When CuI (F-43m) is measured, the volume is 27.74 Å³/atom (diffraction).
Q: What does PBE+D3(BJ) give for CuI (space group P3m1)?
A: The V/N is 25.3 Å3/atom.

Q: What does r2SCAN give for HfTiNbN₃ (space group P-3m1) (P-3m1-type order, 0% pairs of dissimilar atoms)?
A: The V/N is 10.6 Å3/atom.

Q: What does PBEsol give for NaLi₂CuS₂ (space group P-6m2)?
A: The V/N is 15.1 Å3/atom.

Experimentally, GaInO3 (P63/mmc) has a volume of 11.42 Å³/atom (diffraction).
Task: estimate the r2SCAN result for GaInO₃ (space group R-3c).
Answer: V/N 10.7 Å3/atom